Task: estimate the SevenNet-0 (machine-learned potential) result for BaPb3O4 (space group I4mm).
Answer: V/N 21.3 Å³/atom

Q: What does HSE give for Pb3SiGe4 (space group R3m)?
A: The V/N is 28.1 Å³/atom.

Q: What does PET-OMat-S (machine-learned potential) give for TaW3CN3 (space group Pmm2)?
A: The V/N is 10.6 Å³/atom.

Q: What does r²SCAN give for RbK4AgO2Te (space group P4/mmm)?
A: The V/N is 30.7 Å³/atom.

Task: estimate the N12 result for RbHgScF6 (space group P312).
Answer: V/N 19.3 Å³/atom

Q: What does MS-PBEl give for LuLi2GaS4 (space group I-4)?
A: The V/N is 22.8 Å³/atom.

Task: estimate the GGA-PBEsol result for Al3PAs2 (space group Cmc21).
Answer: V/N 22.0 Å³/atom

Task: estimate the HISS result for Mg6Ga3Si2Ge (space group C2) (-2.4% (001) biaxial strain).
Answer: V/N 18.8 Å³/atom

Q: What does MACE-MPA-0 (machine-learned potential) give for YCuMnGe2 (space group I-4m2)?
A: The V/N is 17.5 Å³/atom.

Task: estimate the WC result for MgZn3S4 (space group P-4m2).
Answer: V/N 20.0 Å³/atom

Q: What does GGA-PBEsol give for Pt5Au (space group P2/m)?
A: The V/N is 15.3 Å³/atom.

Q: What does r²SCAN give for Li2MgGeSe3S (space group P1)?
A: The V/N is 23.5 Å³/atom.

Q: What does HSE give for delafossite copper indium oxide (ε_[11-20] = +1.5%, uniaxial)?
A: The V/N is 13.8 Å³/atom.
When unstrained CuInO2 (R-3m) is measured, the volume is 13.60 Å³/atom (diffraction).

Task: estimate the GGA-PBEsol result for RuCu3 (space group Cmmm).
Answer: V/N 12.0 Å³/atom

Task: estimate the rVV10 result for Hf3MoSe5Te3 (space group P3m1).
Answer: V/N 26.5 Å³/atom

Q: What does GGA-PBEsol give for cuprous aluminum tetrachloride (space group I-4)?
A: The V/N is 24.6 Å³/atom.
In experiments on CuAlCl4 (Pna21), the volume is 25.06 Å³/atom (293 K, diffraction).